DFT results

1. Co2IrNiAs2 in P-62m: LDA magnetic moment per atom 0.1 μ_B/atom
2. KAlHf2O6 in Amm2: MACE-MPA-0 (machine-learned potential) polycrystalline shear modulus in the Voigt-Reuss-Hill approximation 25.13 GPa, polycrystalline Young's modulus (Hill) 66.04 GPa, VRH Poisson's ratio 0.314, longitudinal acoustic velocity (polycrystalline average) 4.446 km s⁻¹, polycrystalline transverse sound velocity 2.316 km s⁻¹, Debye temperature from elastic constants 292.2 K
3. BiSbS3 in R3m: PBE+D3(BJ) frequency of the lowest Γ-point optical mode (negative values denote imaginary frequencies) 49.49 cm-1
4. Mg2MoC2F in P-6m2: PET-MAD-S 1.6 (machine-learned potential) stiffness matrix element C11 275.1 GPa, stiffness matrix element C12 103.7 GPa, stiffness matrix element C13 78.19 GPa, stiffness matrix element C33 399.8 GPa, stiffness matrix element C44 -0.44 GPa
5. wurtzite CdSe: revPBE+D3 bulk elastic modulus 51 GPa; vs lab value: bulk modulus 53 GPa (wurtzite)
6. In4Se3S, sheet: PBEsol (remark: doubtful) ionization potential (IP) 5.9 eV
7. NiFe in R-3m: PBEsol crystallographic density Dx 8.823 g/cc, mean nearest-neighbour distance 2.474 Å, lattice constant a 2.474 Å, lattice constant c 12.20 Å, min. NN distance for Ni 2.474 Å; vs lab value: NiFe (tetrataenite, P4/mmm): density 8.28 g/cm³
8. ZrHfC2 in Pmmn: r2SCAN N(E) within ~0.2 eV of EF 0.122 states/eV per atom
9. SnReS4 in P2/m, with the lattice vectors of SnReSe4: rev-vdW-DF2 N(E) within ~0.2 eV of EF 0.600 states/eV per atom, spin polarisation near the Fermi level 35.94 %, largest on-site spin moment 0.815 μ_B
10. HfSn3O8 in Pmmm: PBEsol formation energy from the elements -2.0 eV atom⁻¹
11. Mg2AsBr in R3m, under 4 GPa: GW (G₀W₀@PBEsol) theoretical energy gap 0.9 eV
12. Ti3Ta3Al2C4 in P-3m1, +0.8% biaxial strain in the (11-20) plane: MACE-MPA-0 (machine-learned potential) strain energy 1.954 meV/atom, mean in-plane stress σ∥ (positive = tensile) 2.989 GPa
13. TiMoRuAu in F-43m, under 2 GPa: PBE lattice constant a 6.331 Å, crystallographic density Dx 11.57 g/cc, mean nearest-neighbour distance 2.741 Å
14. Pb3HfF10 in Pmmm: PBE (remark: doubtful) hole effective mass (harmonic mean over directions) 1.918 m_e
15. Pt2Ga3Sn in R3m: optB88-vdW formation energy from the elements -0.5 eV atom⁻¹
16. Co2Ni2GeSi3 in Pm, ε_[001] = +1%, uniaxial: PBE theoretical energy gap 0.0 eV